Calculated properties

Bi2O2S [P-3m1] by PBE -> V/N 19 A^3/atom
NbW₃ intermetallic [Pm-3m] by PET-OMAD-S (machine-learned potential) (remark: doubtful: the cell is unstable against strain in DFT) -> C11 58.30 GPa, C12 345.4 GPa, C44 -71.78 GPa
Pt₂Si (platinum silicide) [I4/mmm], under uniaxial strain of +2.25% in the [100] direction by PBE -> mean density of states in a window of roughly ±0.2 eV centred on EF 0.271 states/eV per atom, ⟨vF⟩ 9.842 10⁵ m/s, E_strained − E_unstrained 3.832 meV per atom, uniaxial stress (+ tensile, − compressive) 3.330 GPa
B3 AlP, biaxially strained by -1.2% in the (001) plane by PBE+D3 -> V/N 20 A^3/atom
YScP2O8 [I-4m2] by PBE -> average electron effective mass 3.43 m_0
gersdorffite-P213 (NiAsS) by PET-OMAD-S (machine-learned potential) -> polycrystalline P-wave velocity 5.755 km/s, transverse sound velocity vt of the polycrystalline aggregate 3.230 km/s, elastic-constant Debye temperature TD 436.2 K
K₄ZnAs₂ (potassium zinc arsenide) [R-3m], at a pressure of 0.5 GPa by HSE06@PBE -> calculated Eg^dir 1.472 eV
rock-salt SrO [Fm-3m], +1% biaxial strain in the (111) plane by GW (G0W0 from PBE) -> calculated Eg^dir 5.006 eV [measured: unstrained SrO (NaCl structure, Fm-3m): smallest direct gap = 5.79 eV (2 K, at X)]
ordered Ga₀.₅Al₀.₅Sb [P-4m2], (001) in-plane biaxial strain of +2.25%, no out-of-plane cell relaxation by PBEsol -> ⟨dNN⟩ 2.697 Å, shortest Ga–X distance (X in the first shell) 2.695 Å, maximum first-shell bond length around gallium 2.695 Å
zinc-blende ZnSe, biaxially strained by -1% in the (001) plane by HSE06@PBE -> calculated energy band gap 2.4 eV [measured: unstrained ZnSe (cubic, F-43m): band gap = 2.6 eV]
MgGeO2 [R-3m] by SevenNet-0 (machine-learned potential) (remark: without LO-TO splitting) -> ω_max(Γ) 647 cm-1
antifluorite Mg2Ge [Fm-3m] by PBEsol -> shear modulus (VRH average) 42.79 GPa, modulus of elasticity (Hill average) 101.3 GPa, C11 113.0 GPa, C12 23.71 GPa, C44 41.61 GPa, isotropic Poisson ratio (VRH) 0.184 [measured: shear modulus = 46.8 GPa (Voigt average from measured stiffnesses), C11 = 117.9 GPa (sound velocities), C12 = 23 GPa, C44 = 46.5 GPa (sound velocities)]
FeSeS [P2/m], 1 + 1 superlattice by PET-OMat-S (machine-learned potential) -> V/N 15 A^3/atom
half-Heusler ScNiSb, biaxially strained by +0.75% in the (001) plane by PET-OMAD-S+D3(BJ) (machine-learned potential) -> E_strained − E_unstrained 1.471 meV per atom, average in-plane stress (tensile positive) 1.751 GPa
tetragonal TiH₂, at a pressure of 6 GPa by LDA -> mean density of states in a window of roughly ±0.2 eV centred on EF 0.310 states/eV per atom
zinc-blende CdTe by PBE0 -> calculated energy band gap 2.1 eV [measured: band gap = 1.5 eV (zinc blende)]
GeC [R-3m], under uniaxial strain of +1.2% in the [0001] direction by PBEsol on HSE06 bands with spin–orbit coupling -> average μe perpendicular to the stress direction at T = 300 K 395.2 cm2/V·s
zinc-blende BAs, uniaxially strained by +4.5% along [111], zero transverse strain by GFN1-xTB (tight binding) -> average electron effective mass 0.37 m_0
LiPd7 [Fm-3m] by PBEsol -> mean density of states in a window of roughly ±0.2 eV centred on EF 1.473 states/eV per atom
fluorite-type SrCl₂ [Fm-3m], biaxially strained by +2% in the (001) plane by PBE+D3(BJ) -> lowest Γ-point phonon frequency excluding acoustic modes (imaginary reported as negative) 127.5 cm-1
B2 IrAl [Pm-3m], at 10 GPa by PBEsol -> V/N 13 A^3/atom
ordered Cd₀.₅Zn₀.₅Se [P-4m2] by PBEsol -> calculated energy band gap 0.7 eV [measured: Cd0.5Zn0.5Se (alloy, F-43m): band gap = 2.1 eV (experimental value quoted from Adachi's 2009 compilation)]
ordered Al₀.₂₅Sc₀.₂₅In₀.₅N [I-4m2] by PBEsol (remark: doubtful) -> average electron effective mass 0.16 m_0
GaAl2PSb2 [Cm] by PBE -> formation energy -0.3 eV/atom
rock-salt CaO [Fm-3m], biaxially strained by +3.6% in the (001) plane by r2SCAN -> reciprocal of the direction-averaged inverse hole effective mass 0.899 m_0, E_strained − E_unstrained 24.58 meV per atom, average in-plane stress (tensile positive) 7.465 GPa
ordered NaBr₀.₇₅Cl₀.₂₅ [Pm-3m] by PBEsol -> ρ 3.054 g/cc, ⟨dNN⟩ 2.922 Å, unit-cell parameter a 5.844 Å, avg. distance from Cl to its 6 NNs 2.922 Å, avg. distance from Br to its 6 NNs 2.922 Å
AgCu₂Al intermetallic [P-3m1] by PBEsol -> elastic-constant Debye temperature TD 331.9 K
Na₂HgI₄ (sodium mercury iodide) [P-42m] by r2SCAN -> reciprocal of the direction-averaged inverse hole effective mass 1.105 m_0
ScAl₂N₃ (scandium aluminum nitride) [P3m1], under uniaxial strain of +3% in the [0001] direction by PBEsol -> unit-cell parameter a 3.174 Å, c-axis length 8.185 Å, ρ 3.277 g/cc, ⟨dNN⟩ 1.951 Å, shortest N–X distance (X in the first shell) 1.928 Å, maximum first-shell bond length around nitrogen 2.174 Å
rock-salt PbTe [Fm-3m], biaxially strained by +2.25% in the (001) plane by PBEsol -> E_strained − E_unstrained 12.53 meV per atom, average in-plane stress (tensile positive) 2.512 GPa
ordered Sc₀.₅In₀.₅N [P4/mmm] by PBEsol (remark: doubtful) -> ⟨ε∞⟩ 10.83, isotropically averaged refractive index n(λ → ∞) 3.291
hexagonal diamond Si [P6₃/mmc], sheared by +0.75% between the [1-100] and [11-20] axes by HSE06@PBE -> calculated energy band gap 0.9 eV [measured: unstrained Si (4-layer polytype, P63/mmc): band gap = 1.2 eV (optical transmission)]